First-principles data

PET-OMAD-S (machine-learned potential) predicts that Al1 In2 N4 Y1 [Pm, no. 6] has a lowest optical phonon at the zone centre (negative if imaginary) of 83.73 cm⁻¹.
rVV10 gives Nb1 S8 Sn3 [P-3m1, no. 164] (at 2 GPa) a lowest optical phonon at the zone centre (negative if imaginary) of -76.42 cm⁻¹.
DFT (PBEsol) predicts that Ca2HfVSb4 [P2/m] has a lowest optical phonon at the zone centre (negative if imaginary) of 43.85 cm⁻¹.
PET-OMat-S+D3(BJ) (machine-learned potential) gives stibnite-type Bi2S3 (+1.2% shear strain between [010] and [100]) a lowest optical phonon at the zone centre (negative if imaginary) of 26.43 cm⁻¹.
r2SCAN meta-GGA predicts that Cu3Au-type MnNi3 has a lowest optical phonon at the zone centre (negative if imaginary) of 216.1 cm⁻¹.
r2SCAN meta-GGA gives Pb3GeSi6 [R3m] (on the lattice of Sn3GeSi6) a lowest optical phonon at the zone centre (negative if imaginary) of 28.29 cm⁻¹.
HSE06 hybrid DFT predicts that As1 Ca1 Mg1 P1 Sr1 [Cmc21, no. 36] (at 1.5 GPa) has a lowest optical phonon at the zone centre (negative if imaginary) of 83.60 cm⁻¹.
PET-MAD-S 1.6 (machine-learned potential) gives Hf2 N2 S1 [P63/mmc, no. 194] a lowest optical phonon at the zone centre (negative if imaginary) of 42.16 cm⁻¹, a mean lattice thermal conductivity at 300 K of 12.98 W/(m K), a lattice thermal conductivity across the c axis at 300 K of 16.37 W/(m K), a lattice thermal conductivity along the c axis at 300 K of 6.211 W/(m K) and a mean lattice thermal conductivity at 300 K with a single isotope of each element of 13.11 W/(m K).
DFT (PBEsol) gives Ag1 S4 Sn2 Y1 [P2/m, no. 10] (+1% uniaxial strain along [001]) a lowest optical phonon at the zone centre (negative if imaginary) of -31.86 cm⁻¹.
HSE06+D3 gives ordered Hf0.5Zr0.5S1.5Se0.5 [Pm, no. 6] (-1% uniaxial strain along [001]) a lowest optical phonon at the zone centre (negative if imaginary) of 64.44 cm⁻¹.
PET-OMAD-S (machine-learned potential) gives Ga1 O1 [Imm2, no. 44] a lowest optical phonon at the zone centre (negative if imaginary) of 147.2 cm⁻¹.
DFT (PBEsol) predicts that Bi1 La1 Na2 S4 [P2/m, no. 10] (+1% uniaxial strain along [100]) has a lowest optical phonon at the zone centre (negative if imaginary) of 54.47 cm⁻¹, a mean electronic relative permittivity of 6.639 and a long-wavelength refractive index (mean over directions) of 2.577.
HSE06 hybrid DFT predicts that Al1 B1 Cu2 Se4 [I-4, no. 82] has a lowest optical phonon at the zone centre (negative if imaginary) of 66.33 cm⁻¹.
PET-MAD-S 1.6 (machine-learned potential) predicts that Pb1 Sn2 Te4 Zn1 [C2/m, no. 12] has a lowest optical phonon at the zone centre (negative if imaginary) of -41.21 cm⁻¹.
DFT (PBEsol) gives Al2 Ga1 P3 [P3m1, no. 156] (at 1.5 GPa) a lowest optical phonon at the zone centre (negative if imaginary) of 78.13 cm⁻¹, a mean lattice thermal conductivity at 300 K of 46.07 W/(m K), a lattice thermal conductivity across the c axis at 300 K of 51.70 W/(m K), a lattice thermal conductivity along the c axis at 300 K of 34.82 W/(m K) and a mean lattice thermal conductivity at 300 K with a single isotope of each element of 47.17 W/(m K).
DFT (PBEsol) predicts that Cl1 Cs4 I4 Tl1 [I4, no. 79] (-0.8% uniaxial strain along [100]) has a lowest optical phonon at the zone centre (negative if imaginary) of 22.40 cm⁻¹.
r2SCAN meta-GGA gives Ba2Zn2SiPb [P-6m2] (+0.75% shear strain between [1-100] and [11-20]) a lowest optical phonon at the zone centre (negative if imaginary) of 45.68 cm⁻¹.
DFT (PBEsol) predicts that Cu3 Ga2 Y1 [Cmmm, no. 65] has a lowest optical phonon at the zone centre (negative if imaginary) of 80.58 cm⁻¹, an electron-phonon coupling constant λ of 0.350 and an electrons' mean free path at 300 K of 9.714 nm.
r2SCAN meta-GGA gives In3 N2 P1 [P3m1, no. 156] (+1% uniaxial strain along [11-20]) a lowest optical phonon at the zone centre (negative if imaginary) of 36.53 cm⁻¹.
r²SCAN+D4 gives Cd1 Ga1 In1 Se2 Te2 [C2, no. 5] a lowest optical phonon at the zone centre (negative if imaginary) of 49.26 cm⁻¹, a mean electronic relative permittivity of 7.449 and a long-wavelength refractive index (mean over directions) of 2.729.
PET-MAD-S 1.6 (machine-learned potential) gives Ta4 Ti3 W2 [P-3m1, no. 164] a lowest optical phonon at the zone centre (negative if imaginary) of 56.68 cm⁻¹.
r2SCAN meta-GGA predicts that ordered Sc2Hf0.5Zr0.5Co3 [I4/mmm, no. 139] has a lowest optical phonon at the zone centre (negative if imaginary) of 92.84 cm⁻¹.
Experimentally, Cu2HgSnTe4 (I-42m) has a thermal conductivity of 1.1 W/(m K) (295 K, less the electrons' part, lattice part). r2SCAN meta-GGA predicts that Cu2HgSnTe4 [I-42m] has a lowest optical phonon at the zone centre (negative if imaginary) of 36.23 cm⁻¹, a lattice thermal conductivity along the c axis at 300 K of 2.098 W/(m K) and a mean lattice thermal conductivity at 300 K with a single isotope of each element of 2.524 W/(m K).
DFT (PBEsol) predicts that H1 N1 Sr1 [I4mm, no. 107] has a lowest optical phonon at the zone centre (negative if imaginary) of 211.0 cm⁻¹, a mean electronic relative permittivity of 4.709 and a long-wavelength refractive index (mean over directions) of 2.170.
DFT (PBEsol) predicts that NiSnF6 [R-3] (at 10 GPa) has a lowest optical phonon at the zone centre (negative if imaginary) of 145.7 cm⁻¹.
HSE06 hybrid DFT gives TiIrRhPt [Pmmm] (+3% uniaxial strain along [100]) a lowest optical phonon at the zone centre (negative if imaginary) of 125.7 cm⁻¹.
HSE06+D3(BJ) gives Hf1 S6 Ti2 [P-31m, no. 162] (on the lattice of HfNb2S6) a lowest optical phonon at the zone centre (negative if imaginary) of 76.91 cm⁻¹.
HISS predicts that ScNb2Si [P4/mmm] has a lowest optical phonon at the zone centre (negative if imaginary) of 162.0 cm⁻¹.
r²SCAN+D3(BJ) gives Te2 Ti1 [P63mc, no. 186] (+1.5% biaxial strain in the (0001) plane) a lowest optical phonon at the zone centre (negative if imaginary) of 21.00 cm⁻¹.
MACE-MPA-0+D3(BJ) (machine-learned potential) gives Cl3 H3 S3 Ti1 Zr2 [Cm, no. 8] a lowest optical phonon at the zone centre (negative if imaginary) of 121.0 cm⁻¹.
vdW-DF-cx predicts that Nb1 Ni2 [Immm, no. 71] (+2.4% biaxial strain in the (001) plane) (remark: doubtful: the differences between the cells may be largely numerical noise or rounding) has a lowest optical phonon at the zone centre (negative if imaginary) of 149.4 cm⁻¹.
PET-MAD-S 1.6 (machine-learned potential) gives HfTi5C3N3 [P4mm] a lowest optical phonon at the zone centre (negative if imaginary) of 100.6 cm⁻¹.